| Crystal | Symmetry | System | Method | CBM depth below vacuum [eV] | experiment |
|---|---|---|---|---|---|
| wolframite-type scandium tantalate | - | (001)-oriented surface, 10.2 Å film | PBEsol | 3.45 | - |
| β-Ga2O3 | C2/m | (100) surface, 11.9 Å film | PW91 | 4.83 | electron affinity = 4 eV (single crystal, (100) face, photoemission spectroscopy) |
| germanium-IV | - | (110)-oriented surface, 9.8 Å film, hydrogen-capped | rSCAN | 4.40 | - |
| ScInN2 | P4/mmm | (110)-oriented surface, 11.5 Å film | LDA | 3.87 | - |
| GeAsSe | - | two-dimensional structure | PBE | 3.88 | - |
| In4AlP2As3 | I-4m2 | (100)-oriented surface, 4.2 Å film | r2SCAN+D3(BJ) | 3.55 | - |
| Ga8Se5S3 | - | sheet | PBEsol+D3(BJ) | 3.88 | - |
| Ti3SSe5 | - | sheet | PBE | 5.63 | - |
| Sc5InN6 | C2/m | (100) surface, 9.6 Å film | PBEsol | 2.94 | - |
| Zn2Sn2GeO8 | C2/m | (100)-oriented surface, 15.6 Å film | PBEsol | 5.51 | - |
| SnGe2O6 | C2/c | (001)-oriented surface, 5.3 Å film | HSE06 | 5.19 | - |
| dibarium silicide | Fm-3m | (111)-oriented surface, 4.6 Å film | PBEsol | 1.98 | - |